First-principles data

ReC12As3N12F32 (P1, triclinic)
functional: DFT-r2SCAN
modulus of rigidity: 3 GPa
Young's modulus: 8 GPa

Ir2Ni29O32 (Cm, monoclinic)
functional: r²SCAN+U
volume: 9.4 A^3/atom

GaAgOS(100) slab (P2_1/c, monoclinic)
functional: DFT-r2SCAN
surface energy γ: 0.26 J m⁻²

W7Ti2CsSi18N36 (P-6m2, hexagonal)
functional: DFT-r2SCAN
total magnetic moment per atom: 0.02 Bohr magnetons per atom

PuLi2Ge2 (I4/mmm, tetragonal)
functional: DFT-r2SCAN
density: 6.97 g/cm3
decomposition energy ΔEd (compound minus competing phases): 17 meV/atom
cohesive energy of the solid: 3.35 eV atom⁻¹
electronic DOS g(EF): 0.70 per eV per atom

Cs3BiO (Cm), (010) surface
functional: r²SCAN+rVV10
surface energy γ: 0.33 J m⁻²

NaSb2Te2 (Immm)
functional: r²SCAN+rVV10
bulk modulus B: 37 GPa

Ga6PtRb (P4/mmm, tetragonal)
functional: DFT-r2SCAN
density: 7.12 g/cm3
decomposition energy ΔEd (compound minus competing phases): 32 meV/atom
cohesive energy of the solid: 3.26 eV atom⁻¹
electronic DOS g(EF): 0.30 per eV per atom

Sc3Au2AgO6 (C2/m, monoclinic)
functional: DFT-r2SCAN
volume: 13.8 A^3/atom

K2SiP2 (Ibam, orthorhombic)
functional: the study of doping limits (r²SCAN, against HSE06's band edges)
Fermi-level limit for hole doping, measured upward from the top of the valence band: -0.70 eV
n-type Fermi-level pinning position below the conduction band edge: -0.18 eV
larger of the n-type and p-type doping limits: -0.18 eV

Ba21P4S14 (C2/m)
functional: r²SCAN+rVV10
remark: the magnetic order is undecided
total magnetic moment per atom: 0.04 Bohr magnetons per atom

Be3HgTe4(110) slab (I-42m, tetragonal)
functional: r²SCAN+rVV10
surface energy γ: 0.46 J m⁻²

AlPt3Fe2 (Pmmm, orthorhombic)
functional: DFT-r2SCAN
volume: 14.0 A^3/atom

AgTeO3 (P21/c)
functional: DFT-r2SCAN
volume: 15.1 A^3/atom

AlSF (P4_2/mmc, tetragonal)
functional: DFT-PBEsol
modulus of rigidity: 74 GPa
Young's modulus: 183 GPa

GaSe (gallium(II) selenide) (P-6m2, hexagonal), (0001) surface plane
functional: HSE06, as a correction to r²SCAN+rVV10
ionization potential from the HSE06 hybrid functional: 5.50 eV
depth of the HSE06 conduction band minimum below the vacuum level: 3.86 eV
expt.: GaSe (P-6m2): ionisation energy 5.4 eV (ultraviolet photoemission in ultrahigh vacuum); GaSe (phase not stated): electron affinity 3.35 eV

MgCaSe2 (Fd-3m, cubic)
functional: r²SCAN+rVV10
ΔHf: -1.89 eV atom⁻¹

BeZnO2(120) slab (Pmc2_1, orthorhombic)
functional: DFT-r2SCAN
surface energy γ: 1.17 J m⁻²

Pt2Ta(110) slab (Immm, orthorhombic)
functional: DFT-r2SCAN
surface energy γ: 1.96 J m⁻²

IrPt2RbSe6 (P-31m, trigonal)
functional: r²SCAN+rVV10
density: 6.62 g/cm3
decomposition energy ΔEd (compound minus competing phases): 0 meV/atom
cohesive energy of the solid: 4.28 eV atom⁻¹

Ti4Sb2S11 (P-1)
functional: r²SCAN+rVV10
total magnetic moment per atom: 0.00 Bohr magnetons per atom

SrHfF6 (Fm-3m)
functional: HSEsol
total magnetic moment per atom: 0.00 Bohr magnetons per atom

Pa3BaN3Te (P4/nmm, tetragonal), spin-paired calculation
functional: DFT-r2SCAN
ΔHf: -1.53 eV atom⁻¹

scandium orthoaluminate perovskite, pH: 7
functional: a Pourbaix diagram (r²SCAN, with tabulated energies of ions and oxides)
energy above the Pourbaix hull at pH = 7 and E = 1.23 V: 0.02 eV atom⁻¹
mole fraction of constituent elements other than O and H leached or evolved as gas at 1.23 V, pH 7: 0.00 %
V(O-containing solid products)/V(parent) at pH 7, E = 1.23 V: 1.6